First-principles data

At the EAM (force field) level, FeCo4 (I4/mmm) shows a modulus of rigidity (Hill average) of 52.69 GPa, an aggregate Young's modulus Y (VRH) of 142.7 GPa, an elastic stiffness constant C11 of 266.7 GPa, an elastic stiffness constant C12 of 73.85 GPa, an elastic stiffness constant C13 of 150.8 GPa and an elastic stiffness constant C33 of 185.1 GPa. At the PBE+D3(BJ) level, MoW2NbS8 (P-6m2) shows a modulus of rigidity (Hill average) of 42.98 GPa, an aggregate Young's modulus Y (VRH) of 105.2 GPa, an elastic stiffness constant C11 of 228.1 GPa, an elastic stiffness constant C12 of 57.95 GPa, an elastic stiffness constant C13 of 10.22 GPa and an elastic stiffness constant C33 of 69.85 GPa. According to PET-OMat-S (machine-learned potential), InAlGa3Sb5 (Pm) has a modulus of rigidity (Hill average) of 24.70 GPa, an aggregate Young's modulus Y (VRH) of 61.79 GPa, a maximum zone-centre vibrational frequency of the computational cell of 301.9 1/cm, an energy of mixing ΔE_mix (reference states: InGa4Sb5 and InAl4Sb5, both in space group R3m) of 0.549 meV atom⁻¹, a Poisson's ratio (Voigt–Reuss–Hill average) of 0.251 and an empirical-model Hv of 3.730 GPa. According to rigid-ion Morse (force field), B1 MgO has a modulus of rigidity (Hill average) of 101.0 GPa, an aggregate Young's modulus Y (VRH) of 252.5 GPa, an elastic stiffness constant C11 of 295.4 GPa, an elastic stiffness constant C12 of 105.1 GPa, an elastic stiffness constant C44 of 105.1 GPa and a Poisson's ratio (Voigt–Reuss–Hill average) of 0.250. In experiments on MgO (Fm-3m), the shear modulus is 132 GPa (ceramic, 298 K, extrapolated to zero porosity), the Young's modulus is 310 GPa (NaCl type, polycrystal), the C11 is 297.9 GPa (rock salt, single crystal, 300 K, Brillouin light scattering with XRD), the C12 is 95.4 GPa (single crystal, 298 K, adiabatic), the C44 is 155 GPa (periclase, single crystal, 298 K, adiabatic) and the Poisson's ratio is 0.18 (295 K, Voigt-Reuss-Hill average of measured elastic constants). According to PET-MAD-S 1.6 (machine-learned potential), Ga2AlAs3 (I-4m2) has a modulus of rigidity (Hill average) of 40.15 GPa, an aggregate Young's modulus Y (VRH) of 100.0 GPa, a Poisson's ratio (Voigt–Reuss–Hill average) of 0.245, a polycrystalline longitudinal sound velocity of 5.013 km s⁻¹, a shear sound speed (polycrystalline) of 2.912 km s⁻¹ and a Debye temperature ΘD from the average sound velocity of 338.9 K. According to PBEsol, HfGeO4 (P2/c) has a modulus of rigidity (Hill average) of 56.75 GPa, an aggregate Young's modulus Y (VRH) of 154.3 GPa, a maximum zone-centre vibrational frequency of the computational cell of 840.1 1/cm, a Poisson's ratio (Voigt–Reuss–Hill average) of 0.360, a polycrystalline longitudinal sound velocity of 5.997 km s⁻¹ and a shear sound speed (polycrystalline) of 2.807 km s⁻¹. At the SevenNet-l3i5+D3(BJ) (machine-learned potential) level, InAl3P2O10 (P1) shows a modulus of rigidity (Hill average) of 69.38 GPa, an aggregate Young's modulus Y (VRH) of 170.5 GPa, a maximum zone-centre vibrational frequency of the computational cell of 1075 1/cm, an energy of mixing ΔE_mix (reference states: In2PO5 and Al2PO5, both in space group P-1) of -122.4 meV atom⁻¹, a Poisson's ratio (Voigt–Reuss–Hill average) of 0.229 and a polycrystalline longitudinal sound velocity of 6.891 km s⁻¹. According to SevenNet-l3i5 (machine-learned potential), ScAlO3 (R32) has a modulus of rigidity (Hill average) of 95.91 GPa, an aggregate Young's modulus Y (VRH) of 247.4 GPa, an elastic stiffness constant C11 of 352.6 GPa, an elastic stiffness constant C12 of 154.4 GPa, an elastic stiffness constant C13 of 117.0 GPa and an elastic stiffness constant C33 of 295.5 GPa. When ScAlO3 (perovskite, Pnma) is measured, the shear modulus is 140 GPa (isotropic aggregate value). According to LDA, In4As3Sb (P-43m) has a modulus of rigidity (Hill average) of 25.47 GPa, an aggregate Young's modulus Y (VRH) of 66.29 GPa, an elastic stiffness constant C11 of 78.22 GPa, an elastic stiffness constant C12 of 44.30 GPa, an elastic stiffness constant C44 of 33.45 GPa and a Poisson's ratio (Voigt–Reuss–Hill average) of 0.301. At the MACE-MPA-0 (machine-learned potential) level, Ba3Zr2SnO9 (P-3m1) shows a modulus of rigidity (Hill average) of 83.61 GPa, an aggregate Young's modulus Y (VRH) of 209.9 GPa, a maximum zone-centre vibrational frequency of the computational cell of 724.0 1/cm, an energy of mixing ΔE_mix (reference states: BaSnO3 and BaZrO3, both in space group Pm-3m) of -13.99 meV atom⁻¹, a Poisson's ratio (Voigt–Reuss–Hill average) of 0.255 and a polycrystalline longitudinal sound velocity of 6.371 km s⁻¹. At the EAM (force field) level, Ag6Au (R-3) shows a modulus of rigidity (Hill average) of 32.08 GPa, an aggregate Young's modulus Y (VRH) of 87.31 GPa, an elastic stiffness constant C11 of 160.1 GPa, an elastic stiffness constant C12 of 82.77 GPa, an elastic stiffness constant C13 of 71.49 GPa and an elastic stiffness constant C33 of 169.4 GPa. According to PET-MAD-S 1.6 (machine-learned potential), Sn2Si3GeN8 (Pm) has a modulus of rigidity (Hill average) of 75.44 GPa, an aggregate Young's modulus Y (VRH) of 194.1 GPa, a maximum zone-centre vibrational frequency of the computational cell of 1015 1/cm, an energy of mixing ΔE_mix (reference states: SnGe2N4 and SnSi2N4, both in space group Pm) of -12.64 meV atom⁻¹, a Poisson's ratio (Voigt–Reuss–Hill average) of 0.286 and an empirical-model Hv of 11.39 GPa. According to MACE-MPA-0+D3(BJ) (machine-learned potential), BiSbNb2Cl16 (C2) has a modulus of rigidity (Hill average) of 4.26 GPa, an aggregate Young's modulus Y (VRH) of 11.11 GPa, a maximum zone-centre vibrational frequency of the computational cell of 393.2 1/cm, an energy of mixing ΔE_mix (reference states: BiNbCl8 and SbNbCl8, both in space group P2) of -0.145 meV atom⁻¹ and a Poisson's ratio (Voigt–Reuss–Hill average) of 0.305. According to PBE, Pb2SeS (P4/mmm) has a modulus of rigidity (Hill average) of 27.87 GPa, an aggregate Young's modulus Y (VRH) of 70.32 GPa, an energy of mixing ΔE_mix (reference states: PbS and PbSe, both in space group Fm-3m) of 12.83 meV atom⁻¹, a Poisson's ratio (Voigt–Reuss–Hill average) of 0.262, a polycrystalline longitudinal sound velocity of 3.369 km s⁻¹ and a shear sound speed (polycrystalline) of 1.915 km s⁻¹. At the SevenNet-l3i5 (machine-learned potential) level, Zn4SSeTe2 (Cm) shows a modulus of rigidity (Hill average) of 20.24 GPa and an aggregate Young's modulus Y (VRH) of 53.89 GPa. At the PBEsol level, Cs4IBr3 (Pm-3m) shows a modulus of rigidity (Hill average) of 5.31 GPa, an aggregate Young's modulus Y (VRH) of 13.83 GPa, an energy of mixing ΔE_mix (reference states: CsI and CsBr, both in space group Fm-3m) of 12.35 meV atom⁻¹, a Poisson's ratio (Voigt–Reuss–Hill average) of 0.303, a polycrystalline longitudinal sound velocity of 2.227 km s⁻¹ and a shear sound speed (polycrystalline) of 1.185 km s⁻¹. According to r²SCAN, diamond-cubic Ge has a modulus of rigidity (Hill average) of 54.63 GPa, an aggregate Young's modulus Y (VRH) of 130.6 GPa, an elastic stiffness constant C11 of 126.5 GPa, an elastic stiffness constant C12 of 44.05 GPa, an elastic stiffness constant C44 of 65.98 GPa and a Poisson's ratio (Voigt–Reuss–Hill average) of 0.196. As measured, it has a shear modulus of 54.6 GPa, a Young's modulus of 141 GPa (single crystal), a C11 of 129 GPa (cubic, single crystal, 298 K), a C12 of 48.2 GPa (single crystal), a C44 of 66.7 GPa (diamond, 298 K) and a Poisson's ratio of 0.28. At the PET-OMat-S+D3(BJ) (machine-learned potential) level, Ga3InTeSe3 (P3m1) shows a modulus of rigidity (Hill average) of 15.04 GPa, an aggregate Young's modulus Y (VRH) of 38.36 GPa, an elastic stiffness constant C11 of 68.53 GPa, an elastic stiffness constant C12 of 20.65 GPa, an elastic stiffness constant C13 of 12.12 GPa and an elastic stiffness constant C33 of 40.38 GPa. According to PET-OMAD-S (machine-learned potential), AlInNSb (P3m1) has a modulus of rigidity (Hill average) of 15.36 GPa, an aggregate Young's modulus Y (VRH) of 42.83 GPa, an elastic stiffness constant C11 of 86.59 GPa, an elastic stiffness constant C12 of 65.44 GPa, an elastic stiffness constant C13 of 41.76 GPa and an elastic stiffness constant C33 of 139.9 GPa. At the PET-OMAD-S (machine-learned potential) level, Ta12TiZr (R-3) shows a modulus of rigidity (Hill average) of 24.15 GPa, an aggregate Young's modulus Y (VRH) of 69.01 GPa, an elastic stiffness constant C11 of 194.9 GPa, an elastic stiffness constant C12 of 145.6 GPa, an elastic stiffness constant C13 of 141.8 GPa and an elastic stiffness constant C33 of 198.9 GPa. According to Stillinger-Weber (force field), HgCd3SeTe3 (R3m) has a modulus of rigidity (Hill average) of 20.20 GPa, an aggregate Young's modulus Y (VRH) of 52.72 GPa, an elastic stiffness constant C11 of 74.24 GPa, an elastic stiffness constant C12 of 31.51 GPa, an elastic stiffness constant C13 of 29.10 GPa and an elastic stiffness constant C33 of 77.12 GPa. According to PET-OMat-S (machine-learned potential), Hg2ZnTe3 (Imm2) has a modulus of rigidity (Hill average) of 15.89 GPa, an aggregate Young's modulus Y (VRH) of 41.38 GPa, a Poisson's ratio (Voigt–Reuss–Hill average) of 0.302, a polycrystalline longitudinal sound velocity of 2.859 km s⁻¹, a shear sound speed (polycrystalline) of 1.522 km s⁻¹ and a Debye temperature ΘD from the average sound velocity of 155.9 K. At the MACE-MPA-0 (machine-learned potential) level, Mg3CdPb2O8 (R-3m) shows a modulus of rigidity (Hill average) of 46.03 GPa, an aggregate Young's modulus Y (VRH) of 122.3 GPa, a maximum zone-centre vibrational frequency of the computational cell of 554.8 1/cm, an energy of mixing ΔE_mix (reference states: Cd2PbO4 and Mg2PbO4, both in space group Fd-3m) of 22.68 meV atom⁻¹, a Poisson's ratio (Voigt–Reuss–Hill average) of 0.328 and a polycrystalline longitudinal sound velocity of 5.227 km s⁻¹. According to PET-OMat-S (machine-learned potential), Al2GaIn2P5 (Cm) has a modulus of rigidity (Hill average) of 40.41 GPa, an aggregate Young's modulus Y (VRH) of 101.9 GPa, a Poisson's ratio (Voigt–Reuss–Hill average) of 0.260, an empirical-model Hv of 6.102 GPa, a polycrystalline longitudinal sound velocity of 5.815 km s⁻¹ and a shear sound speed (polycrystalline) of 3.310 km s⁻¹.